In3NAsSb (Cm) | PBEsol | volume 25 Å³ per atom
BaGe3Te4 (Pm), -0.75% biaxial strain in the (100) plane | r2SCAN | volume 32 Å³ per atom
Zr6FeCd5 (Immm) | r2SCAN | volume 21 Å³ per atom
V3Te2Se2 (C2/m), NM calculation | PBEsol | volume 19 Å³ per atom
Ba3SrRh2O9 (P-3m1) | CHGNet 0.3.0 (machine-learned potential) | volume 16 Å³ per atom
ilmenite CdTiO3, external pressure of 6 GPa | PBEsol | volume 11 Å³ per atom [expt.: CdTiO3 (R-3) at ambient pressure: volume 11.85 Å³/atom (diffraction)]
MgAl2SnO6 (P-3m1), external pressure of 1.5 GPa | rev-vdW-DF2 | volume 11 Å³ per atom
Rb6H4ClF (C2/m) | PET-MAD-S 1.6 (machine-learned potential) | volume 27 Å³ per atom
Ca3PdGa3Ge2 (P-62m), +3% biaxial strain in the (0001) plane | PET-OMAD-S (machine-learned potential) | volume 21 Å³ per atom
Au2CuP (P4/mmm) | PET-MAD-S 1.6 (machine-learned potential) | volume 15 Å³ per atom
C18H10F2N2Te4 (P-1) | rVV10 | volume 12 Å³ per atom
WCo4Au4 (Cm) | r2SCAN (remark: doubtful) | volume 15 Å³ per atom